Computed values

We ran PBEsol on rhombohedral GeTe (-2% biaxial strain parallel to (0001)) and found that its Hill-averaged shear modulus G_H is 36.26 GPa, its Hill Young's modulus E_H is 86.60 GPa, its elastic stiffness constant C11 is 114.7 GPa, its elastic stiffness constant C12 is 23.34 GPa, its elastic stiffness constant C13 is 28.11 GPa and its elastic stiffness constant C33 is 56.73 GPa. As measured, unstrained GeTe (R3m) has a shear modulus of 20 GPa (resonant ultrasound spectroscopy at room temperature) and a Young's modulus of 50.9 GPa (resonant ultrasound spectroscopy at room temperature).

When defect chalcopyrite Ga2CdTe4 is calculated with PBEsol, the Hill-averaged shear modulus G_H is 17.48 GPa, the Hill Young's modulus E_H is 44.06 GPa, the elastic stiffness constant C11 is 44.73 GPa, the elastic stiffness constant C12 is 19.06 GPa and the elastic stiffness constant C13 is 25.54 GPa.

We ran PBEsol on zinc-blende BeSe (-1.5% biaxial strain parallel to (001)) and found that its average volume per atom is 17 Å³ per atom.

We ran PBEsol on Al3PSb2 (I-4m2) (+3.38% shear, axes [001] and [100]) (remark: without LO-TO splitting) and found that its maximum zone-center phonon frequency (no LO-TO splitting) is 381 1/cm.